First-principles data

Calculations on zinc-blende Si0.5Ge0.5 (uniaxial strain ∥ [111]: +2%) with hybrid DFT (HSE06) yield a computed min. direct gap of 2.252 eV.

Calculations on LaScO3 (No. 194) (uniaxial strain ∥ [0001]: +2%) with DFT (PBEsol) (remark: without LO-TO splitting) yield a top zone-centre optical mode of 663 cm^-1.

Calculations on CsCdF2I (No. 47) (+1% biaxial strain in (001), no Poisson relaxation) with DFT (PBEsol) yield an average electron effective mass of 0.35 m0.

Calculations on Bi3Sb3Se4Te5 (No. 8) with PBE+D3(BJ) (remark: doubtful: the gap is so narrow that the bands may be crossed or inverted) yield a computed band gap of 0.1 eV.

With PBE+D3(BJ), we obtain for ordered GaTe0.5Se0.5 (No. 156) (remark: without LO-TO splitting) a top zone-centre optical mode of 293 cm^-1.

Calculations on Pt7Ni (No. 10) ((001) biaxial strain, ε = +2%) with DFT (PBEsol) yield a cell volume per atom of 15 Å3/atom.

Calculations on a nanosheet of ordered Ta0.5Nb0.5STe with DFT (PBEsol) yield a ΔHf of -0.7 eV per atom.

With PET-MAD-S 1.6 (machine-learned potential), we obtain for BeCd4Zn3Te8 (No. 6) ((100) biaxial strain, ε = +1%) a strain energy of 1.390 meV per atom and a mean in-plane stress σ∥ (positive = tensile) of 0.716 GPa.

Calculations on a nanosheet of SnPtS2Se2 with DFT (PBEsol) yield a computed min. direct gap of 1.194 eV.

With DFT (PBE), we obtain for ordered MnHgS1.5Se0.5 (No. 160) (remark: not the ground state) a computed band gap of 0.0 eV.

With DFT (PBEsol), we obtain for ZrGe2Si3N8 (No. 5) (remark: doubtful) a mh* (harmonic average over directions) of 1.776 m0.

In the lab, unstrained ZnF2 (P42/mnm) shows a volume of 11.56 Å³/atom (diffraction). With PET-OMat-S (machine-learned potential), we obtain for rutile ZnF2 (uniaxial strain ∥ [001]: +1.5%) a cell volume per atom of 12 Å3/atom.